First-principles data

Task: estimate the HSE06 result for MgHF [Cmmm, No. 65].
Answer: computed band gap Eg 5.48 eV

Q: What does HSE06 give for Ba2ScF7 [Immm, No. 71]?
A: The computed band gap Eg is 7.53 eV.

Task: estimate the r2SCANh result for BaCa2Bi2 [P-3m1, No. 164].
Answer: computed band gap Eg 1.86 eV

Task: estimate the HSE06 result for terbium antimonide (TbSb) [Fm-3m, No. 225] (remark: 4f levels left out).
Answer: computed band gap Eg 0.00 eV

Q: What does HSE06 give for MnSbTe2Br [P3m1, No. 156]?
A: The computed band gap Eg is 1.22 eV.

Task: estimate the r2SCAN result for BaAl2TeI6 [P1, No. 1].
Answer: computed band gap Eg 3.62 eV

Q: What does r2SCAN give for A15 Nb3Pt [Pm-3n]?
A: The computed band gap Eg is 0.00 eV.
As measured, it has a band gap of 0 eV (A15, a metal, no gap).

Task: estimate the r2SCAN result for CaSnTeO6 [P312, No. 149].
Answer: computed band gap Eg 3.45 eV

Task: estimate the HSE06 result for metaboric acid (HBO2) [Cc, No. 9].
Answer: computed band gap Eg 9.21 eV

Q: What does GW (G₀W₀@r2SCAN) give for Hg2AsCl [P2/m, No. 10] (start: r²SCAN)?
A: The computed band gap Eg is 0.85 eV.

Task: estimate the HSE06 result for barium hexafluoropalladate (BaPdF6) [R-3m, No. 166].
Answer: computed band gap Eg 4.30 eV

Q: What does HSE06 give for PbZr(BO3)2 [R-3, No. 148]?
A: The computed band gap Eg is 5.44 eV.

Task: estimate the HSE06 result for Li2HgZrF8 [I-4].
Answer: computed band gap Eg 6.12 eV

Task: estimate the r2SCAN result for RbRhO2 [R-3m].
Answer: computed band gap Eg 1.69 eV

Q: What does HSE06 give for orthorhombic palladium disulfide [Pbca, No. 61]?
A: The computed band gap Eg is 0.86 eV.
Experiment gives PdS2 (Pbca) a band gap of 0.7 eV.

Q: What does HSE06 give for Hg3PoF6 [P1, No. 1]?
A: The computed band gap Eg is 2.91 eV.